DFT results

DFT-LDA predicts that CoNi3GeSi3 [Pm] (+2.4% biaxial strain in the (001) plane) has an atomic volume of 12.1 Å^3/atom. PET-OMat-S (machine-learned potential) predicts that Fe5B2Ge [I4/mcm] has an atomic volume of 10.1 Å^3/atom. vdW-DF-C09 predicts that α-lithium aluminate [R-3m] (+0.8% uniaxial strain parallel to [1-100]) has an atomic volume of 8.3 Å^3/atom. Measurements on unstrained LiAlO2 (P41212) find a volume of 10.52 Å³/atom (diffraction). r²SCAN gives PbTi2SiO8 [P3m1] (at 2 GPa) an atomic volume of 23.7 Å^3/atom. PET-OMat-S (machine-learned potential) gives ordered Mg0.75Hg0.25S0.25Te0.75 [P3m1] an atomic volume of 32.0 Å^3/atom. GGA-PBE predicts that delafossite ScCuO2 [R-3m] has an atomic volume of 13.0 Å^3/atom. When it is measured, the volume is 12.75 Å³/atom (diffraction). PET-OMat-S (machine-learned potential) predicts that ordered PdGe0.5Si0.5 [P2_1] has an atomic volume of 15.5 Å^3/atom. SCAN predicts that rock-salt ScS [Fm-3m] (+2% biaxial strain in the (001) plane) has an atomic volume of 18.3 Å^3/atom. When unstrained ScS (Fm-3m) is measured, the volume is 17.23 Å³/atom (diffraction). GGA-PBE gives omeiite (OsAs2) [Pnnm] an atomic volume of 17.5 Å^3/atom. Experimentally, it has a volume of 16.82 Å³/atom (diffraction). r²SCAN gives PtAu [R-3m] an atomic volume of 16.3 Å^3/atom. GGA-PBEsol gives Co6Pd [P-3m1] an atomic volume of 11.1 Å^3/atom. PET-MAD-S 1.6 (machine-learned potential) gives ordered GaP0.5As0.5 [C2] an atomic volume of 21.5 Å^3/atom. GGA-PBEsol gives ordered CdSe0.5Te0.5 [R3m] an atomic volume of 30.9 Å^3/atom. PET-OMat-S (machine-learned potential) predicts that tetrataenite (NiFe) ((110) biaxial strain, ε = +2%) has an atomic volume of 11.3 Å^3/atom. Measurements on unstrained NiFe (P4/mmm) find a volume of 11.49 Å³/atom (diffraction). GGA-PBEsol predicts that Na3AlCSe [Ima2] has an atomic volume of 19.9 Å^3/atom. MACE-MPA-0 (machine-learned potential) predicts that tantalum arsenide (TaAs) [I4_1md] has an atomic volume of 17.5 Å^3/atom. GFN1-xTB (tight binding) gives boron nitride (BN) [Fmm2] an atomic volume of 9.3 Å^3/atom. As measured, BN (F-43m) has a volume of 5.91 Å³/atom (diffraction). EAM (force field) predicts that CoCu3 [P-6m2] has an atomic volume of 11.7 Å^3/atom. GGA-PBEsol gives LaAgPb5 [P4/mmm] an atomic volume of 28.7 Å^3/atom. MACE-MPA-0+D3(BJ) (machine-learned potential) predicts that niobium pentoxide (Nb2O5) [Pmmn] has an atomic volume of 14.5 Å^3/atom. Measurements on Nb2O5 (C2/c) find a volume of 11.91 Å³/atom (diffraction). r²SCAN gives Li8PtO6 [R-3] (at 10 GPa) an atomic volume of 7.8 Å^3/atom. MACE-MPA-0 (machine-learned potential) predicts that rock-salt scandium phosphide (at 4 GPa) has an atomic volume of 18.1 Å^3/atom. Measurements on ScP (Fm-3m) at ambient pressure find a volume of 18.74 Å³/atom (diffraction). GGA-PBEsol predicts that ordered Na0.5Li0.5WO2 [C2/m] (+3% uniaxial strain parallel to [010]) has an atomic volume of 10.1 Å^3/atom. GGA-PBE predicts that PbNdZnTaO6 [F-43m] (at 15 GPa) has an atomic volume of 12.1 Å^3/atom. SevenNet-0+D3(BJ) (machine-learned potential) gives ordered Sn0.25Si0.75O2 [C2] (at 5 GPa) an atomic volume of 12.3 Å^3/atom. DFT-LDA gives fcc Ir [Fm-3m] an atomic volume of 13.8 Å^3/atom. Measurements on it find a volume of 14.15 Å³/atom (diffraction). r²SCAN gives hexagonal cadmium telluride an atomic volume of 35.4 Å^3/atom. Measurements on CdTe (F-43m) find a volume of 34.01 Å³/atom (diffraction). revPBE predicts that CoNiGeSi [P21/m] (+1% biaxial strain in the (010) plane) has an atomic volume of 13.0 Å^3/atom. PET-OMAD-S (machine-learned potential) gives Cd3SeTe2 [P-3m1] an atomic volume of 25.4 Å^3/atom. DFT-LDA predicts that Pb2Ga2Te5 [P-3m1] has an atomic volume of 28.5 Å^3/atom. DFT-LDA predicts that double perovskite cesium silver indium bromide has an atomic volume of 30.9 Å^3/atom. SevenNet-0 (machine-learned potential) gives PtNi3Al4 [P4/mmm] (-1.5% uniaxial strain parallel to [110]) an atomic volume of 12.7 Å^3/atom.